First-principles data

Compound, Symmetry, System, Theory, Remark, Cell volume per atom [Å³ per atom], experiment
TaCd12, "Im-3, no. 204", -, PBEsol, -, 21.0, -
SrV2Al9, "P6/mmm, no. 191", -, r²SCAN, -, 17.1, -
W4MoN5, P-6m2, -1% biaxial strain in the (11-20) plane, PBEsol, -, 9.9, -
fergusonite lutetium tantalate, "C2/c, no. 15", -, PBEsol, -, 11.8, LuTaO4 (P2/c): volume 11.92 Å³/atom (diffraction)
ScCoSiC, "Pmc2_1, no. 26", -, PBEsol, -, 13.2, -
Ni3Co2, "C2/c, no. 15", -, MEAM (force field), -, 11.0, -
PZO, "P2_1/m, no. 11", -, PET-MAD-S 1.6+D3(BJ) (machine-learned potential), -, 13.7, "PbZrO3 (Pbam): volume 14.27 Å³/atom (100 K, diffraction)"
CrPt4Ag3, "I4/mmm, no. 139", -, PBEsol, -, 15.2, -
CsRbMgCrH6, "P3m1, no. 156", spins alternating (0001) planes, r²SCAN+rVV10, -, 16.4, -
Ni5CuP, "P4/mmm, no. 123", -, SevenNet-l3i5 (machine-learned potential), -, 11.4, -
sodium bismuth sulfide, "Cmmm, no. 65", -, PBEsol, -, 23.3, -
Au8Ag2InGa, "C2/m, no. 12", C2/m order, PET-MAD-S 1.6 (machine-learned potential), -, 17.8, -
Mg3InTe4, Cmmm, -, r²SCAN, -, 27.4, -
LiTiPtGa, P-43m, -, TM, -, 14.1, -
Ti2SiGe, "Pmmm, no. 47", -, PET-OMAD-S (machine-learned potential), -, 14.8, -
Rb4CuAu3O8, Cm, at 1.5 GPa, PET-OMAD-S (machine-learned potential), -, 19.7, -
HfTiZr4Si4, "P4/m, no. 83", -1% biaxial strain in the (001) plane, HSE03, -, 17.8, -
higher manganese silicide Mn4Si7, -, -1.6% uniaxial strain along [001], r²SCAN, -, 11.5, unstrained Mn4Si7 (P-4c2): volume 12.12 Å³/atom (diffraction)
Ta7W, "C2/m, no. 12", -, EAM (force field), -, 17.7, -
CsKUBr6, "F-43m, no. 216", -, PET-OMat-S (machine-learned potential), -, 39.9, -
scandium pyrogermanate, "Fd-3m, no. 227", -, rigid-ion Morse (force field), -, 10.4, -
C2H5O3Re, "P2_1/c, no. 14", at 1.5 GPa, HSE06+D3, -, 10.2, "C2H5O3Re (P21/c) at ambient pressure: volume 11.16 Å³/atom (150 K, diffraction)"
MnBSn, "P2_1/m, no. 11", -, HSE06, -, 12.8, -
Ba2HgAs2, "Cmc2_1, no. 36", -, r²SCAN, -, 32.9, -
TaReTe4, Pmmn, -, r²SCAN+rVV10, -, 26.2, -
Cr3Fe5, "Cmmm, no. 65", -1% biaxial strain in the (001) plane, MEAM (force field), -, 11.8, -
Ba3GeAlSn2, "Imm2, no. 44", -, BEEF-vdW, -, 35.8, -
MgLa2CoO6, "R-3, no. 148", -, SOGGA11, -, 11.4, -
PdNi2B, "Cmcm, no. 63", +1% biaxial strain in the (001) plane, MACE-MPA-0 (machine-learned potential), -, 10.7, -
Sr2ZrHfO6, Fm-3m, -, r²SCAN+rVV10, -, 14.0, -
YSc2Au3, P4/mmm, -, LAK, -, 21.4, -
VSn4Te10, "P-3m1, no. 164", -1% uniaxial strain along [11-20], r²SCAN+D3(BJ), doubtful: it relaxed to a cell whose proportions differ from the given one's by over 8%, 31.1, -